Simulation summary

compound & symmetry & system & measured & method & mean atomic volume [Å³ per atom] \\
\hline
Te$_{4}$Ti$_{5}$ & I4/m, No. 87 & 4 GPa & Te4Ti5 (I4/m) at ambient pressure: volume 21.65 Å³/atom (diffraction) & PBE & 20 \\
B2 TiPt & Pm-3m & at 9 GPa & TiPt (Pm-3m) at ambient pressure: volume 16.26 Å³/atom (diffraction) & PBEsol & 15 \\
CdZnSSe & Cm & -3% biaxial strain in the (010) plane & - & PBE & 24 \\
O$_{2}$Si & Fddd, No. 70 & +3.6% axial strain in the [001] direction & unstrained O2Si (P3221): volume 12.55 Å³/atom (diffraction) & non-SCC DFTB (tight binding) & 13 \\